In6SbAs5 (P3m1) | PBEsol | cell volume per atom: 29.2 Å^3/atom
orthorhombic Li<sub>4</sub>AlTaO<sub>6</sub> (Amm2), +3% biaxial strain in the (100) plane | PET-MAD-S 1.6 (machine-learned potential) | cell volume per atom: 11.0 Å^3/atom
monoclinic Sn<sub>3</sub>GeO<sub>8</sub> (C2/m), +1.5% biaxial strain in the (001) plane | PET-OMat-S (machine-learned potential) | cell volume per atom: 12.0 Å^3/atom
tetragonal HfZrO<sub>4</sub> (P-4m2) | PBE | cell volume per atom: 11.4 Å^3/atom
orthorhombic SnHgSeTe (Pmm2), -2% uniaxial strain along [001] | r2SCAN | cell volume per atom: 28.8 Å^3/atom
trigonal Sn<sub>3</sub>S<sub>2</sub>Se<sub>4</sub> (P-3m1), P-3m1 order with 33% unlike pairs | PET-OMat-S+D3(BJ) (machine-learned potential) | cell volume per atom: 24.6 Å^3/atom
thortveitite-type Cd2As2O7 (C2/m) | MACE-MPA-0 (machine-learned potential) | cell volume per atom: 14.5 Å^3/atom [measured: volume = 13.55 Å³/atom (293 K, diffraction)]
tetragonal Hg<sub>4</sub>MgSeTe<sub>4</sub> (I-4), -1.5% uniaxial strain along [110] | PBE | cell volume per atom: 34.9 Å^3/atom
Ta3NbV2N6 (P321), -0.8% biaxial strain in the (0001) plane | PBE | cell volume per atom: 10.6 Å^3/atom
monoclinic BaSeS (Cc) | PBE+D3(BJ) | cell volume per atom: 31.5 Å^3/atom
tetragonal TiWO<sub>5</sub> (I4mm) | r2SCAN+D3(BJ) | cell volume per atom: 17.2 Å^3/atom
orthorhombic Y<sub>2</sub>TaNbO<sub>8</sub> (C222) | CHGNet 0.3.0 (machine-learned potential) | cell volume per atom: 15.3 Å^3/atom
RePdAgIn (F-43m) | MACE-MPA-0 (machine-learned potential) | cell volume per atom: 17.1 Å^3/atom
hexagonal Cu<sub>6</sub>GaBi (P-6m2), -0.5% biaxial strain in the (0001) plane | PET-OMat-S (machine-learned potential) | cell volume per atom: 14.4 Å^3/atom
tetragonal SnSi<sub>2</sub> (I4/mmm) | LDA | cell volume per atom: 18.7 Å^3/atom
cubic BaZrO<sub>3</sub> (Pm-3m), at 3 GPa | PBE | cell volume per atom: 14.9 Å^3/atom [measured: BaZrO3 (Pm-3m) at ambient pressure: volume = 14.73 Å³/atom (diffraction)]
orthorhombic La<sub>2</sub>Co<sub>3</sub> (Cmce), -2% biaxial strain in the (001) plane | PBEsol | cell volume per atom: 18.0 Å^3/atom [measured: unstrained La2Co3 (Cmce): volume = 19.59 Å³/atom (diffraction)]
monoclinic Cr<sub>3</sub>MnSe<sub>4</sub> (P2/m), +2.4% uniaxial strain along [100] | PET-OMat-S (machine-learned potential) | cell volume per atom: 19.5 Å^3/atom
Ga (R-3m) | PBEsol | cell volume per atom: 21.6 Å^3/atom [measured: Ga (Cmcm): volume = 18.68 Å³/atom (257 K, diffraction)]
orthorhombic Sr<sub>2</sub>TiSnO<sub>6</sub> (Pmm2) | MACE-MPA-0 (machine-learned potential) | cell volume per atom: 13.1 Å^3/atom
cubic KLaHf<sub>2</sub>O<sub>6</sub> (Fm-3m) | MACE-MPA-0 (machine-learned potential) | cell volume per atom: 14.0 Å^3/atom
monoclinic WMo<sub>2</sub>N<sub>3</sub> (C2/m) | MACE-MPA-0 (machine-learned potential) | cell volume per atom: 9.9 Å^3/atom
Ag (Fm-3m) | PBE | cell volume per atom: 17.8 Å^3/atom [measured: volume = 16.87 Å³/atom (diffraction)]
monoclinic Ti<sub>3</sub>VO<sub>8</sub> (C2/m) | PBEsol | cell volume per atom: 10.2 Å^3/atom